HSE06 gives Ac6I10Pt in P-1 a calculated direct gap Eg^dir of 0.70 eV. As measured, CuGaGeS4 (tetragonal) has a density of 3.88 g/cm³ (calculated from lattice parameters, X-ray). r²SCANh gives CuGaGeS4 in I-4 a calculated direct gap Eg^dir of 2.80 eV, a density of 3.88 g/cm3 and an E_hull (compound itself excluded from the hull) of 2 meV/atom. r²SCAN+U+rVV10 predicts that CoI4Rb in P-1 has a calculated direct gap Eg^dir of 0.50 eV. As measured, CuI (F-43m) has a band gap of 3.12 eV. HSE06 gives NaCl-type cuprous iodide a calculated direct gap Eg^dir of 3.13 eV. r2SCAN predicts that potassium monouranate (K2UO4) in I4/mmm has a calculated direct gap Eg^dir of 2.30 eV. HSE06 predicts that FLiNa4O8S2 in I-4 has a calculated direct gap Eg^dir of 7.32 eV, a density of 2.53 g/cm3 and an E_hull (compound itself excluded from the hull) of 31 meV/atom. In the lab, BaI2 (orthorhombic, Pnma) shows a density of 5.15 g/cm³ (298 K). r²SCANh predicts that barium diiodide (BaI2) in Fm-3m has a calculated direct gap Eg^dir of 4.57 eV, a calculated band gap with SOC of 4.51 eV, a density of 4.51 g/cm3 and an E_hull (compound itself excluded from the hull) of 9 meV/atom. In experiments on BiOF (P4/nmm), the band gap is 3.4 eV. In experiments on BiOF (zavaritskite, P4/nmm), the density is 9.21 g/cm³ (from X-ray cell). HSE06 gives bismuth oxide fluoride (BiOF) in P4_2/m a calculated direct gap Eg^dir of 4.27 eV, a density of 7.20 g/cm3 and an E_hull (compound itself excluded from the hull) of 68 meV/atom. As measured, CoNa4O4 (triclinic, P-1) has a density of 2.87 g/cm³ (directly measured, not X-ray density). r²SCANh predicts that CoNa4O4 in P-42_1c has a calculated direct gap Eg^dir of 2.67 eV and a density of 3.11 g/cm3. HSE06 gives Na3LiGe2O6 in P21 a calculated direct gap Eg^dir of 5.13 eV. HSE06 predicts that Br2La2O7Ta2 in C2/m has a calculated direct gap Eg^dir of 3.92 eV, a density of 7.49 g/cm3 and an E_hull (compound itself excluded from the hull) of 36 meV/atom. r2SCAN predicts that Ba3MnS5 in P63/m has a calculated direct gap Eg^dir of 1.31 eV. r2SCAN predicts that BaLa4N4O in Imm2 has a calculated direct gap Eg^dir of 1.15 eV. r2SCAN gives trilithium borate (Li3BO3) in R3c a calculated direct gap Eg^dir of 5.60 eV. Measurements on NaF (Fm-3m) find a band gap of 11.5 eV (approximate value). Measurements on NaF (cubic, Fm-3m) find a density of 2.79 g/cm³ (single crystal, 298 K). HSE06 gives sodium fluoride (NaF) in R3m a calculated direct gap Eg^dir of 8.19 eV, a density of 2.77 g/cm3 and an E_hull (compound itself excluded from the hull) of 49 meV/atom. Experiment gives SrGeO3 (cubic perovskite, Pm-3m) a smallest direct gap of 3.5 eV. Experiment gives SrGeO3 (triclinic, P-1) a density of 4.47 g/cm³ (direct density measurement). HSE06 gives SrGeO3 in Cmcm a calculated direct gap Eg^dir of 5.00 eV, a density of 4.39 g/cm3 and an E_hull (compound itself excluded from the hull) of 62 meV/atom. HSE06 gives sulvanite-type copper tantalum selenide a calculated direct gap Eg^dir of 2.98 eV. HSE06 predicts that AgGaSiTe4 in I-4 has a calculated direct gap Eg^dir of 2.16 eV. HSE06 predicts that Pb2ZrTiO6 in P4mm has a calculated direct gap Eg^dir of 3.92 eV. r²SCAN+rVV10 predicts that TaSCl in R3m has a calculated direct gap Eg^dir of 1.39 eV. HSE06 predicts that Ca2Hf3O8 in R-3m has a calculated direct gap Eg^dir of 5.99 eV, a density of 6.68 g/cm3 and an E_hull (compound itself excluded from the hull) of 58 meV/atom. HSEsol gives Rb2CuInBr6 in Fm-3m a calculated direct gap Eg^dir of 0.56 eV, a density of 4.62 g/cm3 and an E_hull (compound itself excluded from the hull) of 45 meV/atom. HSE06 gives FLiRaS in P4/nmm a calculated direct gap Eg^dir of 4.73 eV. HSE06 gives Br7PdSi in P-1 a calculated direct gap Eg^dir of 1.13 eV.